We ran r2SCAN on La7Sc8ThO24 (Pm, #6) and found that its compression modulus is 167 GPa.

We ran r2SCAN on V2CN (P63/mmc, #194) and found that its compression modulus is 329 GPa.

We ran r2SCAN on rock-salt MnN (Fm-3m, #225) and found that its compression modulus is 204 GPa. When MnN (I4/mmm) is measured, the bulk modulus is 173 GPa (powder, X-ray diffraction in a diamond anvil cell).

We ran r2SCAN+rVV10 on Mg2CdZn2Se5 (Imm2) and found that its compression modulus is 57 GPa.